DFT results

Sn [#64] / WC / volume: 30 Å³ per atom; vs observed: Sn (I41/amd): volume = 27.05 Å³/atom (diffraction)
BaAlGa [#187] / PET-OMAD-S (machine-learned potential) / shear modulus (Hill average): 22.19 GPa / Young's modulus (Hill average): 54.90 GPa / elastic constant C11: 73.04 GPa / elastic constant C12: 24.32 GPa / elastic constant C13: 19.18 GPa / elastic constant C33: 49.11 GPa
L12 Ag$_{3}$In, -1% isotropic strain within the (001) plane / PBEsol+D3(BJ) (remark: doubtful) / density of states within about 0.2 eV of the Fermi level: 0.278 states/eV per atom
zinc-blende CuBr, under 0.5 GPa / B3LYP / calculated band gap: 1.9 eV; vs observed: CuBr (F-43m) at ambient pressure: band gap = 3.0 eV (approximate)
GaAl$_{2}$N$_{3}$ [#139] / DFT-PBEsol / elastic constant C13: 172.3 GPa / elastic constant C33: 410.2 GPa / elastic constant C44: 268.9 GPa / Poisson's ratio (Hill average): 0.193 / longitudinal speed of sound in a polycrystal: 9.871 km/s / transverse speed of sound in a polycrystal: 6.088 km/s
Ti3NbCN3 [P4mm], on the lattice of Ti3HfCN3 / DFT-r2SCAN / density of states within about 0.2 eV of the Fermi level: 0.412 states/eV per atom
GaN, -2% uniaxial deformation along [0001] / PBE+rVV10L / volume: 12 Å³ per atom; vs observed: unstrained GaN (P63mc): volume = 11.52 Å³/atom (diffraction)
B$_{2}$NAs [#115], +3% uniaxial deformation along [110] / revTPSS / volume: 10 Å³ per atom
body-centered cubic Ta, +0.5% isotropic strain within the (001) plane / DFT-PBE / volume: 18 Å³ per atom; vs observed: unstrained Ta (Im-3m): volume = 18.01 Å³/atom (diffraction)
CuAu-type In$_{0.5}$Ga$_{0.5}$As / DFT-HSE06 / calculated band gap: 0.4 eV; vs observed: In0.5Ga0.5As (alloy): band gap = 0.8 eV (polycrystal, 100 K, direct, n = 5e16 to 2.5e18 cm-3, photoconductivity)
HfSiC$_{2}$ [#156], +1.6% biaxial strain parallel to (0001), zero out-of-plane strain / HSE06@PBE / calculated band gap: 2.1 eV
MgGeS$_{3}$ [#148] / DFT-PBEsol / formation energy: -0.7 eV per atom
ordered Ge$_{0.25}$Si$_{0.75}$ [#156], -0.5% uniaxial deformation along [0001] / GFN1-xTB (tight binding) / electron effective mass: 0.30 electron masses
ZrNiSn half-Heusler / PW91 / lowest optical phonon at the zone centre (negative if imaginary): 189.5 cm⁻¹
cubic Rb$_{2}$GeF$_{6}$ [#225] / PET-MAD-S 1.6 (machine-learned potential) / volume: 17 Å³ per atom; vs observed: Rb2GeF6 (P63mc): volume = 16.35 Å³/atom (diffraction)
Na$_{4}$HI$_{3}$ [#221] / DFT-PBE / formation energy: -1.0 eV per atom
PtIn2 [Fm-3m] / DFT-r2SCAN / formation energy: -0.6 eV per atom
lonsdaleite Ge, under 1.5 GPa / GFN1-xTB (tight binding) / volume: 24 Å³ per atom; vs observed: Ge (Fd-3m) at ambient pressure: volume = 22.63 Å³/atom (298 K, diffraction)
zinc-blende CdTe [F-43m], +0.5% biaxial strain in the (001) plane / DFT-PBE / hole mass (harmonic mean over directions): 0.137 m_e / energy relative to the unstrained cell: 0.157 meV/atom / mean in-plane stress, positive in tension: 0.191 GPa; vs observed: unstrained CdTe (zincblende, F-43m): hole mass = 0.66 m_e (77 K)
fcc Ca, +1% isotropic strain within the (111) plane / DFT-r2SCAN / phonon-limited resistivity at 300 K: 6 μΩ cm; vs observed: unstrained Ca (Fm-3m): resistivity = 3.45 μΩ cm (293 K, electrical conductivity)
MgCu$_{2}$Ge [#225] / DFT-PBEsol / formation energy: 0.0 eV per atom
ordered Al$_{0.5}$In$_{0.5}$N [#166] / DFT-r2SCAN (remark: doubtful) / hole mass (harmonic mean over directions): 0.705 m_e
cristobalite-type BPO4 [I-4] / DFT-PBEsol (remark: without LO-TO splitting) / highest zone-center phonon: 1099 cm⁻¹
Hf2CP [R3m] / SevenNet-0 (machine-learned potential) (remark: without LO-TO splitting) / highest zone-center phonon: 534 cm⁻¹